ordered ZnSe0.75S0.25 [P-43m]
functional: PET-OMAD-S (machine-learned potential)
B_0: 65 GPa

hcp titanium
functional: PET-OMAD-S (machine-learned potential)
cell volume per atom: 16.7 Å3/atom
expt.: volume 17.64 Å³/atom (diffraction)